Simulation summary

orthorhombic BeCd4SSe4 [Imm2]; DFT (r2SCAN); electron effective mass: 0.14 electron masses
trigonal Sc2O2Te [P-3m1]; LAK; formation energy: -2.9 eV per atom
hexagonal LiO [P-62m], [1-100] axis strained by +3%, remaining dimensions unchanged; DFT (r2SCAN); calculated band gap: 2.5 eV; vs experiment: unstrained LiO (P63/mmc): optical gap = 3.0 eV (powder, 295 K, UV/Vis diffuse reflectance)
TaNbAgCl12 [P1]; r2SCAN+D3(BJ)-ATM; energy of mixing from Ta2AgCl12 and Nb2AgCl12 in the P-1 structure: -0.034 meV/atom
triclinic Sn3As2Se5S [P1]; DFT (PBEsol); density: 5.252 g/cm³; mean distance to the nearest neighbour: 2.539 Å; lattice constant a: 6.646 Å; lattice constant b: 7.091 Å; lattice constant c: 7.126 Å; mean distance from S to its nearest neighbour: 2.276 Å
trigonal InAl3SbAs3 [P3m1]; PET-OMAD-S (machine-learned potential); volume: 26 Å³ per atom
tetragonal FePdPt2 [P4/mmm], +0.75% strain applied along the [110] axis; LDA+SOC; magnetic moment: 1.0 μB per atom
orthorhombic BaYZn4 [Immm]; r2SCAN+SOC; volume: 24 Å³ per atom